First-principles data

Sc8Hf3TaN12 [C2/m, no. 12] by r²SCAN, from the Fermi surface -> average plasma frequency ωp 5.62 eV
Sn3Ta2O6 [P63/mcm, no. 193] by r²SCAN+rVV10, from the optical spectrum -> plasma frequency of the conduction electrons 6.05 eV
NaPb2LaSe4 [Imma, no. 74], temperature: 600, bands: hse06, carriers: holes, doping: 19 by AMSET without the carriers' screening of phonons (r²SCAN's bands fitted to HSE06's, with spin-orbit coupling) -> hole mobility at 600 K (AMSET) 34 cm² V⁻¹ s⁻¹, hole mobility μh at 600 K along the second-highest-mobility axis (AMSET) 24 cm² V⁻¹ s⁻¹, ratio of POP to total scattering rate for holes in the pristine crystal at T = 600 K 93 %, intrinsic hole–polar-phonon scattering rate at 600 K 167.5 per ps, μp from AMSET at 600 K and 10¹⁹ holes/cm³ 27 cm² V⁻¹ s⁻¹, hole conductivity σp from AMSET (10¹⁹ holes/cm³, 600 K) 44 S/cm
CaTi3In2 [P4/mmm, no. 123] by DFT-r2SCAN -> maximum on-site magnetic moment 1.12 μB, spontaneous magnetization 0.00 T, unsigned degree of spin polarisation at EF 0.00 %, energy gain of the FM state over the most stable alternative spin configuration -48 meV per magnetic atom
NaInSb2 [P-421m] by r²SCAN+rVV10 -> volume per atom 35.3 A^3/atom
CoZnIn2 [P42/mnm] by DFT-r2SCAN -> shear modulus 51 GPa, Young's modulus 129 GPa
SrGa2O4 [P21/m] by r²SCANh -> volume per atom 12.0 A^3/atom; vs measured: SrGa2O4 (P21/c): volume 14.42 Å³/atom (diffraction)
CrMoN4 [P-6m2] by DFT-HSE06 -> computed band gap 0.39 eV
Cu2HgSiTe3Se [Cm] by r²SCAN+rVV10 -> formation energy from the elements -0.17 eV/atom
LiTaSe2 [R-3m, no. 166], temperature: 300, bands: hse06, carriers: holes, doping: 19 by AMSET without the carriers' screening of phonons (r²SCAN's bands fitted to HSE06's, with spin-orbit coupling) -> hole mobility at 300 K (AMSET) 137 cm² V⁻¹ s⁻¹, hole mobility μh at 300 K along the second-highest-mobility axis (AMSET) 145 cm² V⁻¹ s⁻¹, ratio of POP to total scattering rate for holes in the pristine crystal at T = 300 K 94 %, intrinsic hole–polar-phonon scattering rate at 300 K 19.3 per ps, μp from AMSET at 300 K and 10¹⁹ holes/cm³ 70 cm² V⁻¹ s⁻¹, hole conductivity σp from AMSET (10¹⁹ holes/cm³, 300 K) 113 S/cm
RbHfNOF6 [P3m1, no. 156] by r²SCAN+rVV10 -> formation energy from the elements -2.84 eV/atom
Hf4N5 [I4/m] by DFT-r2SCAN -> B0 228 GPa